DFT results

Experiment gives Li3TaO4 (C2/c) a volume of 9.43 Å³/atom (293 K, diffraction). We ran DFT-r2SCAN on Li3TaO4 (lithium orthotantalate) (Pmn21, No. 31) and found that its volume is 11.2 Å³/atom.
When stannite-type CoCu2S4Si is calculated with DFT-PBE, the net magnetization is 0.00 μ_B/atom.
When Bi2O4Pb (C2/m, No. 12) is calculated with r2SCAN+rVV10, the calculated density is 9.03 g cm⁻³ and the cohesion energy is 4.06 eV per atom.
We ran DFT-r2SCAN on Th6PdGe2 (I4/mcm) and found that its net magnetization is 0.00 μ_B/atom.
When FeOSeSr (P63mc, No. 186) is calculated with r2SCAN+rVV10, the ΔE_f is -1.82 eV per atom.
We ran r2SCAN linear response on BaFe2Te4 (I4/m, No. 87) and found that its width of the magnon spectrum calculated by linear response is 200 meV, its Curie-Weiss temperature from linear response is -1720 K and its magnon velocity from linear response is 92.8 km/s.
When Ni4Si7Y4 (Cmcm, No. 63) is calculated with DFT-r2SCAN, the ΔE_f is -0.87 eV per atom.
We ran a learned potential on Mg4CoO5 (I4/m) (pair: Co Mg) and found that its lowest two-atom swap energy from a machine-learned potential (MLIP-relaxed cells, no DFT relaxation) is 0.00 eV and its machine-learned potential energy difference, lowest competing ordering minus the given structure, in cells relaxed by that potential and not by DFT (smallest cells, or any size if clearly below that structure) is 0.0 meV atom⁻¹.
When F6Mn2V (P-31m, No. 162) is calculated with DFT-r2SCAN, the volume is 12.4 Å³/atom.
When Zn2(PO4)(OH) (P-1) is measured, the volume is 10.82 Å³/atom (diffraction). When Zn2(PO4)(OH) (Pnnm) is calculated with r2SCAN+rVV10, the volume is 10.9 Å³/atom.
When NiOs5P (P4/mmm, No. 123) is calculated with DFT-r2SCAN, the ΔE_f is 0.36 eV per atom.
When BrH2Y (P21/m, No. 11) is calculated with derived from G0W0 with the Bethe-Salpeter equation (from r2SCAN), the computed distance of the optical gap E_opt from 4.4 eV is 0.36 eV.
When FO4V2 (C2/c, No. 15) is calculated with DFT-r2SCAN, the calculated density is 4.19 g cm⁻³ and the cohesion energy is 5.71 eV per atom.
When AlClSe (P21/c, No. 14) is calculated with r2SCAN+rVV10, the ΔE_f is -1.35 eV per atom.
We ran r2SCAN+rVV10 on CrCuSe4Zr (Cm, No. 8) and found that its ΔE_f is -0.97 eV per atom.
We ran r2SCAN+U on NiFe2O4 (Imma) and found that its computed band gap E_g is 1.12 eV.